Calculated properties

We ran DFT-PBE on Zr3CN (R3c) and found that its unit cell dimension a is 5.707 Å and its cell parameter along the c axis is 15.95 Å.
We ran DFT-PBEsol on a substitutional Sb impurity at the Zr site (Sb_Zr) in tetragonal ordered Ba₀.₅Sr₀.₅Hf₀.₅Zr₀.₅O₃ (P4/mmm, no. 123) (1-in-4 replacement) and found that its unit cell dimension a is 4.146 Å, its cell parameter along the c axis is 16.61 Å, its average bond length at the dopant site (6 nearest neighbors) is 2.104 Å and its relative variation of the volume per atom is 0.373 %.
When monoclinic Li₄Au₂GaP (Cm, no. 8) is calculated with DFT-PBEsol, the density of states within about 0.4 eV of the Fermi energy is 0.226 states/eV per atom.
When a substitutional N impurity at the O site (N_O) (site 4 of 4) in orthorhombic SrPbTi₂O₆ (Pmm2, no. 25) (with 16.7% nitrogen) is calculated with rSCAN, the total spin magnetic moment of the cell is 1 μ_B and the largest local magnetic moment (spin contribution) is 0.291 μ_B.
When hexagonal TaS (P6̄m2, no. 187) is calculated with DFT-PBE, the density of states within about 0.2 eV of the Fermi energy is 0.631 states/eV per atom and the Fermi velocity averaged over the Fermi surface is 6.261 10⁵ m/s.
When the (001) surface of orthorhombic WMo₂ (Fmmm, no. 69) (t_film = 13.3 Å) is calculated with DFT-PBE (remark: doubtful: it includes the strain energy of another functional's geometry), the surface energy per unit area is 2.81 J m⁻².
We ran DFT-PBEsol on the (010) surface of orthorhombic ThWB₄ (Cmmm, no. 65) (t_film = 9.6 Å) and found that its density of states within about 0.2 eV of the Fermi energy is 0.425 states/eV per atom.
When monoclinic Ga₂O₃ is calculated with DFT-PBEsol, the formation energy per atom is -1.97 eV/atom. As measured, it has a formation enthalpy of -1089 kJ/mol (298.15 K).
We ran r2SCAN+D3(BJ)+SOC on a two-dimensional structure of trigonal ZrTe₂ (P3̄m1, no. 164) (2-layer) and found that its density of states within about 0.2 eV of the Fermi energy is 0.279 states/eV per atom.
When the (112̄0) surface of rhombohedral ordered ZnS₀.₅Te₀.₅ (R3m, no. 160) (t_film = 6.1 Å) is calculated with revTPSS, the ionization potential is 5.53 eV.
We ran r2SCAN+D3(BJ) on a substitutional S impurity at the Cl site (S_Cl) in beta-MgCl₂ (P3̄m1, no. 164) (+1% biaxial strain in the (0001) plane, 1/36 doping) and found that its calculated widest band gap in the vicinity of the Fermi level is 4.183 eV and its calculated HOMO-LUMO gap is 1.338 eV. When undoped MgCl2 (R-3m) is measured, the band gap is 7.5 eV (estimated from Cl K X-ray emission and absorption spectra).
We ran DFT-PBE on Se substituting for P in Na2Re2AsP (P4mm) (under +3% of biaxial strain in the (001) plane, 1 in 4) and found that its energy of substitution is 0.71 eV.